First-principles data

With DFT (PBEsol), we obtain for Pd3Ta2S8 (P-3m1) a theoretical energy gap of 0.96 eV.
With AK13, we obtain for cubic YGaF$_{6}$ (Fm-3m) a theoretical energy gap of 8.60 eV.
Calculations on trigonal CdZn$_{5}$S$_{5}$Se (P3m1) with DFT (PBEsol) yield a theoretical energy gap of 1.36 eV.
Calculations on 1T-NbSe2 (P-3m1) (+1.2% uniaxial strain along [1-100]) with HSE06+D3(BJ) yield a theoretical energy gap of 0.00 eV. In experiments on unstrained NbSe2 (2H, P63/mmc), the band gap is 0 eV (a metal, no gap).
With EV93, we obtain for monoclinic C$_{7}$H$_{8}$P$_{4}$Te (P2$_{1}$) a theoretical energy gap of 0.48 eV.
Calculations on cubic Sr$_{4}$Ga$_{6}$O$_{12}$S (I-43m) (same cell size and shape as Sr$_{4}$Al$_{6}$O$_{12}$S) with DD-RSH-CAM yield a theoretical energy gap of 5.71 eV.
With OFR2, we obtain for monoclinic C$_{2}$H$_{4}$Sb$_{4}$ (P2$_{1}$/c) a theoretical energy gap of 0.00 eV.
Calculations on orthorhombic LaSc$_{3}$O$_{6}$ (Imm2) with WC yield a theoretical energy gap of 3.53 eV.
Calculations on rhombohedral B$_{3}$Al$_{5}$As$_{3}$Sb$_{5}$ (R3m) with HSE06 hybrid DFT yield a theoretical energy gap of 0.00 eV.
With HSE06 hybrid DFT, we obtain for MgGe2 (P6/mmm) (remark: doubtful: it relaxed to a cell whose proportions differ from the given one's by over 8%) a theoretical energy gap of 0.00 eV.
Calculations on LaIBr (P21/m) with HSE06+D3(BJ) yield a theoretical energy gap of 0.00 eV.
Calculations on VCdBr4 (C2/m) (spins up-up-down) with GAM yield a theoretical energy gap of 1.09 eV.
With DD-PBE0, we obtain for rhombohedral NaAg$_{2}$InCl$_{6}$ (R3) a theoretical energy gap of 4.09 eV.
With MS-PBEl, we obtain for Ge3Sc2Se3Te3 (R3m) (at 1 GPa) a theoretical energy gap of 0.00 eV.
With HSE03, we obtain for molybdenum a theoretical energy gap of 0.00 eV. In the lab, it shows a band gap of 0 eV (a metal, no gap).
With HSE06+D3, we obtain for rhombohedral ordered Sc$_{2}$Se$_{1.5}$Te$_{1.5}$ (R-3m) (+1.5% equibiaxial strain in (0001)) a theoretical energy gap of 1.27 eV.
Calculations on CuS2C2O6F6 (P-1) (-1% uniaxial strain along [010]) with HSE06+D3(BJ) yield a theoretical energy gap of 3.83 eV.
With r²SCAN+rVV10, we obtain for monoclinic SnAg2SbS4 (P2/m, #10) a theoretical energy gap of 0.00 eV.
With DFT (PBEsol), we obtain for monoclinic MoFe$_{3}$B$_{4}$ (Pm) a theoretical energy gap of 0.00 eV.
With DFT (PBEsol), we obtain for TaCr2MnO8 (Cm) a theoretical energy gap of 0.00 eV.
Calculations on tetragonal Nb$_{3}$Au$_{5}$ (P4/mmm) with DFT-LDA yield a theoretical energy gap of 0.00 eV.
Calculations on MnCo2Sn (Fm-3m) (+1% uniaxial strain along [110]) with HSE06 hybrid DFT yield a theoretical energy gap of 0.00 eV.
With SCAN, we obtain for Zn2CdSnO4 (Imm2) a theoretical energy gap of 0.98 eV.
With HSE06+D3, we obtain for monoclinic C$_{6}$H$_{14}$Se$_{5}$ (C2) (under 3 GPa) a theoretical energy gap of 3.84 eV.
Calculations on Pt5Ni2 (I4/mmm) (+0.5% uniaxial strain along [110]) with HISS yield a theoretical energy gap of 0.00 eV.
Calculations on trigonal SrSbAsO$_{6}$ (P312) (shear strain of +1.5% between the [1-100] and [0001] directions) with HSE06 hybrid DFT yield a theoretical energy gap of 5.02 eV.
With HSE12s, we obtain for Pt2Te2Se3S5 (P1) a theoretical energy gap of 0.63 eV.
With HSE06+D3, we obtain for monoclinic C$_{4}$H$_{4}$N$_{8}$O$_{2}$ (P2$_{1}$/c) (-2.4% axial strain in the [001] direction) a theoretical energy gap of 3.43 eV.
Calculations on orthorhombic thallium monofluoride (Cmcm) with M05-2X yield a theoretical energy gap of 5.06 eV.
Calculations on PbCd2SnS4 (Pmmm) with mBEEF yield a theoretical energy gap of 0.00 eV.
Calculations on trigonal ordered Zn$_{0.25}$Cd$_{0.75}$S$_{0.25}$Te$_{0.75}$ (P3m1) with N12 yield a theoretical energy gap of 0.19 eV.
Calculations on Sc3CAs (Cmcm) with r2SCAN meta-GGA yield a theoretical energy gap of 0.00 eV.